| Formula | Space group | Case | experimental value | Functional | Remark | Result |
|---|---|---|---|---|---|---|
| CrMgF6 | #149 | - | CrMgF6 (R-3): volume 12.29 Å³/atom (diffraction) | PET-OMat-S (machine-learned potential) | - | volume 11.9 Å³ per atom |
| SnRaF6 | #148 | neutral F vacancy, 24-atom cell, from the pure elements | - | DFT-PBEsol | - | defect formation energy 4.54 eV |
| Nb4Pt | C2/m | (110) surface, 13.0 Å film | - | DFT-r2SCAN | - | density of states within about 0.2 eV of the Fermi level 0.920 states/eV per atom |
| (110) CoIrMo2 surface | #123 | 7.6 Å film | - | DFT (LDA) | doubtful: it includes the strain energy of another functional's geometry | surface energy 3.43 J/m² |
| GaFeMnMo | #216 | Ge at the Ga position, 1 in 8 | - | DFT (LDA) | - | density of states within about 0.4 eV of the Fermi level 0.631 states/eV per atom |
| (100) Sr2Ba2P2O surface | #139 | 12.1 Å film | - | r2SCAN+D4 | - | ionization potential 2.24 eV |
| InGd | #166 | - | - | DFT-PBEsol | - | net moment 3.58 μB per atom |
| Ti3WC4 | #139 | vanadium at the W position, 1 in 4 | - | DFT-PBEsol | - | density of states within about 0.4 eV of the Fermi level 0.303 states/eV per atom |
| ordered In1.5Al0.5NP | #156 | neutral P vacancy (next to 3 Al and 1 In), 32-atom cell, from the pure elements | - | DFT-PBEsol | - | defect formation energy 3.19 eV |
| CdAs2 | #98 | - | band gap 1.0 eV (tetragonal) | r2SCAN+D4 | - | calculated widest gap near the Fermi level 0.622 eV; calculated gap between filled and empty levels 0.622 eV |
| (100) Ga2Au8Mg surface | #12 | 14.2 Å film | - | DFT-HSE06 | - | work function 4.49 eV |
| Cu10RuCo | #8 | - | - | DFT-r2SCAN | - | net moment 0.22 μB per atom |
| EuGe2-type BaSi2 | - | Ta at the Ba position, 5.56% Ta | - | DFT-r2SCAN | - | density of states within about 0.4 eV of the Fermi level 0.360 states/eV per atom |
| CsH | #187 | Ba at the Cs position, 1 in 18 | - | SOGGA | doubtful | net spin moment of the cell 0.498 μB; largest spin moment on one atom 0.016 μB |
| (101) SnSr4P surface | #123 | 8.7 Å film | - | HSE12 | doubtful: it includes the strain energy of another functional's geometry | surface energy 0.41 J/m² |
| Zn2Pt3La2 | #11 | neutral La interstitial, 28-atom cell | - | HSE03 | - | density of states within about 0.4 eV of the Fermi level 0.453 states/eV per atom |